[r²SCAN+rVV10] LiRuO3 [R3c]: formation enthalpy = -1.50 eV per atom
[DFT (PBE)] m-hafnium(IV) oxide: formation enthalpy = -3.46 eV per atom; vs expt.: formation enthalpy = -1145 kJ/mol (298 K, Barin thermochemical tables)
[DFT (r2SCAN)] VUC₂ [Pnma, no. 62]: formation enthalpy = -0.48 eV per atom
[DFT (r2SCAN)] PdUAs [P6₃/mmc, no. 194]: formation enthalpy = -0.90 eV per atom
[r²SCAN+U] triiron tetraoxide [P4₁, no. 76]: formation enthalpy = -1.66 eV per atom; vs expt.: Fe3O4 (magnetite, Fd-3m): formation enthalpy = -1118 kJ/mol (298 K)
[DFT (r2SCAN)] LuIr3B [Pm-3m]: formation enthalpy = -0.73 eV per atom
[r²SCAN+U+rVV10] CoO₃H₃ [P2₁, no. 4]: formation enthalpy = -1.14 eV per atom; vs expt.: CoO3H3 (hexagonal): formation enthalpy = -1.094 eV/atom (298 K)
[DFT (r2SCAN)] IrHf [Pnma, no. 62]: formation enthalpy = -1.00 eV per atom; vs expt.: IrHf (phase not stated): formation enthalpy = -196.1 kJ/mol (crystal structure not reported)
[r²SCAN+U] NbTiCr₂O₈ [Imm2, no. 44]: formation enthalpy = -2.69 eV per atom
[DFT (r2SCAN)] Co₉MoTi₂ [R3m, no. 160]: formation enthalpy = -0.04 eV per atom
[r²SCAN+D4] trifluorophosphine sulfide [P2₁/c, no. 14]: formation enthalpy = -2.12 eV per atom
[DFT (r2SCAN)] BeCo₃Hf₂Si₄ [P-4m2, no. 115]: formation enthalpy = -0.62 eV per atom
[r²SCAN+rVV10] Au₂TeS₂ [P2/c, no. 13]: formation enthalpy = 0.01 eV per atom
[DFT (r2SCAN)] IrBa₂LiO₆ [Fm-3m, no. 225]: formation enthalpy = -2.04 eV per atom
[DFT (PBE)] GaCoMnV [F-43m, no. 216]: formation enthalpy = -0.26 eV per atom
[DFT (PBE)] Sm₂AgCsTe₄ [Cmcm, no. 63], spin polarisation off: formation enthalpy = -1.17 eV per atom
[DFT (r2SCAN)] FeSc₂O₅H [Cc, no. 9]: formation enthalpy = -2.71 eV per atom
[DFT (PBEsol)] WNbKO₆ [Pmn2₁, no. 31]: formation enthalpy = -2.42 eV per atom
[DFT (r2SCAN)] InNi₂La₂ [Pbam, no. 55]: formation enthalpy = -0.45 eV per atom
[DFT (PBE)] L12 Rh₃Nb: formation enthalpy = -0.54 eV per atom
[hybrid DFT (HSE06)] Ag2InGaS4 [I-4]: formation enthalpy = -0.60 eV per atom
[DFT (r2SCAN)] RhGe₃O₈ [Cmmm, no. 65]: formation enthalpy = -1.56 eV per atom
[DFT (r2SCAN)] SnCuPd₂ [P4/mmm, no. 123]: formation enthalpy = -0.35 eV per atom
[DFT (r2SCAN)] GaNi₂Lu₆ [Immm, no. 71]: formation enthalpy = -0.40 eV per atom
[DFT (r2SCAN)] Pb₂Pt₄Ca [I4/mcm, no. 140]: formation enthalpy = -0.41 eV per atom
[r²SCAN+U] FeLi₂F₅ [C2/c, no. 15]: formation enthalpy = -2.91 eV per atom
[DFT (r2SCAN)] tetragonal CsAuCl3 perovskite [I4/mmm]: formation enthalpy = -1.27 eV per atom
[r²SCAN+U] AlFeF₅ [Immm, no. 71]: formation enthalpy = -3.29 eV per atom
[r²SCAN+U] PbMnO3 [R-3]: formation enthalpy = -1.70 eV per atom
[r²SCAN+rVV10] trisodium trithioarsenite [R3c, no. 161]: formation enthalpy = -1.01 eV per atom
[DFT (PBE)] Sc2Co3Si [P63/mmc]: formation enthalpy = -0.61 eV per atom
[DFT (r2SCAN)] CuLi₇F₉ [Fmm2, no. 42]: formation enthalpy = -2.90 eV per atom